Compound & Space group & Case & Theory & Remark & Result & measured \\
\hline
FrRb2Ag3As2 & R-3m & Se substituting for As, 1 in 8 & HSE06 & doubtful: it includes the strain energy of another functional's geometry & energy of substitution 0.09 eV & - \\
Sc$_{2}$C$_{3}$N$_{6}$ & C2/m, monoclinic & neutral Vac$_\text{C}$ (site 1 of 2), 33-atom cell, from the pure elements & WC & doubtful: it includes the strain energy of another functional's geometry & E$_{form}$ 2.38 eV & - \\
YRhNiB$_{2}$C & I$\bar{4}$m2, tetragonal & (100) surface plane, 5.4 Å film & r²SCAN & - & γ$_{surf}$ 2.39 J/m² & - \\
MgCu2-type LaAl$_{2}$ & - & Ge$_\text{Al}$, 1 in 16 & HSE03 & - & N(E) within ~0.4 eV of E$_{F}$ 0.477 states/eV per atom & - \\
Nb$_{2}$CSe$_{2}$ & P$\bar{3}$m1, trigonal & neutral Vac$_\text{Nb}$, 35-atom cell, from the pure elements & r2SCAN+SOC & doubtful: it includes the strain energy of another functional's geometry & E$_{form}$ 5.55 eV & - \\
Bi$_{2}$LaAlO$_{6}$ & R3, rhombohedral & - & PBEsol & doubtful & directional harmonic mean hole mass ⟨1/m$_{h}$*⟩⁻¹ 2.327 m_0 & - \\
NbMo5 & C2/m & (010) surface, 4.5 Å film & r2SCAN+SOC & - & electron work function 4.41 eV & - \\
TiAl$_{2}$ & I4$_{1}$/amd, tetragonal & Zn$_\text{Ti}$, 1 in 8 & HSE06 & - & energy of substitution 1.84 eV & - \\
ZrTiPd & P4/nmm, tetragonal & Sc$_\text{Zr}$, 1 in 8 & PBEsol & - & energy of substitution -0.08 eV & - \\
TlCuMnSe2 & I-4m2 & Al substituting for Mn, 1 in 5 & PET-OMat-S (machine-learned potential) & not the ground state & energy of substitution -0.53 eV & - \\
KCuTe & P$\bar{6}$m2, hexagonal & (11$\bar{2}$0) surface plane, 6.6 Å film & HISS & - & VBM depth below vacuum 4.88 eV & - \\
TiV$_{5}$ & Cmmm, orthorhombic & (100) surface plane, 8.6 Å film & PBEsol & - & γ$_{surf}$ 2.47 J/m² & - \\
TaC & P$\bar{6}$2m, hexagonal & - & PBEsol & - & V/N 11.9 Å³ per atom & TaC (Fm-3m): volume 11.04 Å³/atom (diffraction) \\
CrRu$_{3}$ & P6$_{3}$/mmc, hexagonal & (0001) surface plane, 6.3 Å film & LDA & doubtful: it includes the strain energy of another functional's geometry & γ$_{surf}$ 3.05 J/m² & - \\
AgAl & P4/nmm, tetragonal & (100) surface plane, 4.3 Å film & HSE06 & - & calculated bandgap 0.00 eV & - \\
Ca$_{2}$PtP & Amm2, orthorhombic & (010) surface plane, 4.3 Å film & r²SCAN & - & average nearest-neighbour interatomic distance 2.573 Å; distance between the top and bottom atomic planes of the slab 2.820 Å; min. internuclear distance 2.329 Å & - \\
CdZnGe$_{2}$O$_{6}$ & C2/c, monoclinic & - & PBEsol & - & ε(0) 9.0 & - \\
Au4Ga3Sn3 & P3m1 & neutral Au vacancy (site 4 of 4), 40-atom cell & vdW-DF2 & - & N(E) within ~0.4 eV of E$_{F}$ 0.377 states/eV per atom & - \\
ordered Hf$_{0.5}$Ti$_{0.5}$N & I4$_{1}$/amd, tetragonal & neutral Vac$_\text{Hf}$, 32-atom cell, from the pure elements & MACE-MPA-0 (machine-learned potential) & - & E$_{form}$ 3.15 eV & - \\
Rh$_{2}$ZnIn$_{2}$ & P4/mbm, tetragonal & (100) surface plane, 6.5 Å film & r²SCAN & - & γ$_{surf}$ 1.78 J/m² & - \\
Mn$_{2}$CoO$_{6}$ & C2/m, monoclinic & two-dimensional (2D) nanosheet, 1 layer & HSE06+D3(BJ) & not the ground state & magnetic moment 0.78 Bohr magnetons per atom & - \\
PbCdBr2I2 & C2/m & - & N12 & - & directional harmonic mean hole mass ⟨1/m$_{h}$*⟩⁻¹ 0.856 m_0 & - \\
NbAgIn2 & P4/mmm & Mg substituting for Ag, 1 in 8 & PBEsol & - & energy of substitution 0.12 eV & - \\
In$_{2}$AlPSb$_{2}$ & I$\bar{4}$m2, tetragonal & (100) surface plane, 8.8 Å film & HSE06 & - & average nearest-neighbour interatomic distance 2.608 Å; distance between the top and bottom atomic planes of the slab 7.262 Å; min. internuclear distance 2.518 Å & - \\
FeIr$_{4}$Al$_{3}$ & P4/mmm, tetragonal & neutral Vac$_\text{Al}$ (site 3 of 3), 32-atom cell & HSE12s & - & N(E) within ~0.4 eV of E$_{F}$ 0.123 states/eV per atom; spin polarization around the Fermi energy 19.66 %; net spin magnetization integrated over the cell 18.27 μB; highest spin magnetic moment among all atomic sites 3.872 μB & - \\
Co$_{2}$AgAl & P$\bar{6}$m2, hexagonal & (11$\bar{2}$0) surface plane, 8.0 Å film & r2SCAN+rVV10 & - & electron work function 4.25 eV & - \\
Hf2Sn2S5Te3 & Cm & neutral Te vacancy (4-fold site), 36-atom cell, from the pure elements & LDA & doubtful: it includes the strain energy of another functional's geometry & E$_{form}$ 0.77 eV & - \\
Ag$_{2}$GeS$_{2}$Te & Imm2, orthorhombic & - & HSE06 & - & V/N 25.6 Å³ per atom & - \\
CuCdAlTe3 & Cm & (010) surface, 4.3 Å film & HSE06 & - & calculated bandgap 2.62 eV & - \\
H$_{6}$AlO$_{4}$I & C2/c, monoclinic & S$_\text{I}$, 1 in 4 & r²SCAN & - & energy of substitution 2.50 eV & - \\
dittmarite-type KH$_{2}$MnPO$_{5}$ & - & (100) surface plane, 8.5 Å film & mTASK & not the ground state & highest spin magnetic moment among all atomic sites 4.696 μB & - \\
Y$_{4}$Au$_{3}$Zn & P4/mmm, tetragonal & - & PBEsol & - & elastic stiffness constant C$_{33}$ 127.7 GPa; elastic stiffness constant C$_{44}$ 39.24 GPa; VRH Poisson's ratio 0.319; v$_{L}$ (polycrystal) 3.772 km s⁻¹; transverse wave speed c$_{T}$ in a polycrystalline solid 1.944 km s⁻¹; θ$_{D}$^el 230.6 K & - \\